Simulation summary

tetragonal copper(I) orthovanadate [I$\bar{4}$2m]; r²SCAN; lattice parameter a: 4.542 Å; c: 8.940 Å; volumetric mass density: 5.502 g/cc; avg. NN distance r$_{NN}$: 1.863 Å
cubic HfNi$_4$Hg [F$\bar{4}$3m]; HISS+SOC; cell volume per atom: 13.0 Å³/atom
La4Zn4InGa3 [Pm]; GGA-PBEsol; ΔE$_f$: -0.53 eV/atom
Ca2Y3ScO8 [Cm]; TM; calculated VBM–CBM gap: 3.06 eV
hexagonal NaSrSb [P6$_3$/mmc], uniaxial [1$\bar{1}$00] strain of +0.5%; TPSSh; calculated direct band gap: 0.328 eV; strain energy: 0.027 meV per atom; uniaxial tensile stress (negative in compression): 0.075 GPa
monoclinic VAu$_4$ [C2/m], (100) in-plane biaxial strain of +3%; HSE; density of electronic states g(E) within roughly 0.4 eV on either side of the Fermi level: 0.236 states/eV per atom; maximum atom-resolved spin moment: 2.568 Bohr magnetons; strain energy: 12.91 meV per atom; average in-plane stress (tensile positive): 3.777 GPa; vs experiment: unstrained VAu4 (I4/m): ordered moment 1 μB (for V, pulsed-field magnetization)
orthorhombic CdZn$_2$STe$_2$ [C222], (001) in-plane biaxial strain of +1%; MS-B86bl (remark: doubtful: the gap is so narrow that the bands may be crossed or inverted); calculated VBM–CBM gap: 0.04 eV
rhombohedral In$_7$PBi$_4$Sb$_2$ [R3m]; SevenNet-l3i5 (machine-learned potential); second-order elastic constant C$_{44}$: 10.80 GPa; polycrystalline Poisson's ratio ν (Hill average): 0.373; v$_L$ (polycrystal): 2.967 km/s; speed of sound (shear waves, polycrystal): 1.336 km/s; Debye temperature from elastic constants: 134.2 K